Calculated properties

Task: estimate the PBEsol result for Sr₃Sc₂S₆ (strontium scandium sulfide) (I4/mmm).
Answer: directionally averaged hole effective mass (harmonic mean) 0.573 m0

Q: What does PBEsol give for a sheet of SnPtSe4?
A: The VBM depth below vacuum is 5.52 eV.

Q: What does WC give for the neutral Va_Al defect (next to 8 Al, 1 Nb and 3 Ta) in ordered Ta₀.₅Nb₀.₅Al₃ (C2/m) (24-atom cell, from the pure elements) (remark: doubtful: it includes the strain energy of another functional's geometry)?
A: The formation energy E_f is 2.74 eV.

Task: estimate the LDA result for the (1 0 0) surface of ordered Si₁.₅Ge₀.₅C (Imm2) (9.7 Å film).
Answer: computed band-gap energy 0.51 eV

Task: estimate the LDA result for Br substituting for Te in WVS2Te2 (P-6m2) (1 in 8).
Answer: DOS within ~0.4 eV of E_F 0.389 states/eV per atom, total spin magnetic moment of the cell 0.003 Bohr magnetons and largest on-site spin moment 0.001 Bohr magnetons

Task: estimate the HSE03 result for the (1 0 0) surface of ordered Hf₀.₅Ti₀.₅O₂ (I4̄m2) (7.8 Å film).
Answer: computed smallest direct gap 4.626 eV

Task: estimate the PBEsol result for ScAgSn intermetallic (P6̄2m).
Answer: length of lattice vector a 7.067 angstrom, c lattice constant 4.300 angstrom, density 7.275 g/cm^3, ⟨d_NN⟩ 2.816 angstrom and mean nearest-neighbour (NN) distance of silver for a coordination number of 12 3.077 angstrom
In the lab, ScAgSn (P-62m) shows a = 7.082, c = 4.339 Å (293 K, diffraction).

Q: What does PET-OMat-S (machine-learned potential) give for Pd₆Si₂Ge (P6̄)?
A: The isotropic shear modulus μ (Hill approximation) is 49.21 GPa, the VRH-averaged elastic modulus E is 134.3 GPa, the highest Gamma-point phonon wavenumber of the calculated cell is 347.2 cm⁻¹ and the Pd₂Ge–Pd₂Si mixing energy (P6̄2m endmembers as reference) is -13.43 meV per atom.